Computed values

crystal  space group  method  remark  ω<sub>max</sub>(Γ) [cm-1]  experimental value
trigonal Ga<sub>3</sub>PAsSb  P3m1  DFT-PBEsol  without LO-TO splitting  342  -
tetragonal HfTi<sub>2</sub>N<sub>3</sub>  I4/mmm  DFT-PBE  without LO-TO splitting  597  -
hexagonal TaVN<sub>2</sub>  P-6m2  DFT-PBE  without LO-TO splitting  628  -
orthorhombic VWN<sub>2</sub>  Imm2  DFT-PBE  without LO-TO splitting  630  -
HfZr2Ti2N5  I4/mmm  PET-MAD-S 1.6 (machine-learned potential)  without LO-TO splitting  592  -
trigonal NiCuAl<sub>3</sub>  P-3m1  DFT-PBEsol  without LO-TO splitting  382  -
orthorhombic Ti<sub>2</sub>CSi  Pmn2<sub>1</sub>  PET-OMat-S (machine-learned potential)  without LO-TO splitting  533  -
tetragonal Cs<sub>2</sub>BrI  P4/mmm  MACE-MPA-0 (machine-learned potential)  without LO-TO splitting  83  -
TiMoN  Imma  SevenNet-l3i5 (machine-learned potential)  without LO-TO splitting  604  -
hexagonal HfMoN<sub>2</sub>  P-6m2  PET-MAD-S 1.6 (machine-learned potential)  without LO-TO splitting  569  -
orthorhombic Ni<sub>2</sub>SiGe  Pmc2<sub>1</sub>  MACE-MPA-0 (machine-learned potential)  without LO-TO splitting  342  -
monoclinic CdZnCl<sub>4</sub>  C2/m  PET-OMAD-S+D3(BJ) (machine-learned potential)  without LO-TO splitting  250  -
Hf2RuNi  P4/mmm  DFT-PBEsol  without LO-TO splitting  185  -
trigonal WMoN<sub>2</sub>  P3m1  DFT-PBE  without LO-TO splitting  704  -
monoclinic MnPd<sub>4</sub>Zn  P2<sub>1</sub>/m  MACE-MPA-0 (machine-learned potential)  not the ground state; without LO-TO splitting  209  -
monoclinic SnGeSe<sub>4</sub>  C2/m  MACE-MPA-0+D3(BJ) (machine-learned potential)  without LO-TO splitting  216  -
orthorhombic TaNbCTe  Imm2  PET-MAD-S 1.6 (machine-learned potential)  without LO-TO splitting  496  -
Ga5P2As3  Imm2  PET-OMAD-S+D3(BJ) (machine-learned potential)  without LO-TO splitting  373  -
rhombohedral SnZnSe<sub>2</sub>  R3m  SevenNet-l3i5+D3(BJ) (machine-learned potential)  without LO-TO splitting  235  -
orthorhombic In<sub>2</sub>SeS  Pmn2<sub>1</sub>  PET-OMat-S+D3(BJ) (machine-learned potential)  doubtful: it relaxed to a cell whose proportions differ from the given one's by over 8%; without LO-TO splitting  284  -
rhombohedral Al<sub>2</sub>PAs  R3m  SevenNet-l3i5 (machine-learned potential)  without LO-TO splitting  401  -
monoclinic BiSbTe<sub>3</sub>  P2/m  SevenNet-0+D3(BJ) (machine-learned potential)  without LO-TO splitting  157  BiSbTe3 (alloy, R-3m): highest zone-centre phonon 155.5 cm⁻¹ (Raman)
WGeSi  I4mm  DFT-PBE  without LO-TO splitting  360  -
monoclinic NaLaGa<sub>8</sub>  C2/m  PET-OMAD-S (machine-learned potential)  without LO-TO splitting  235  -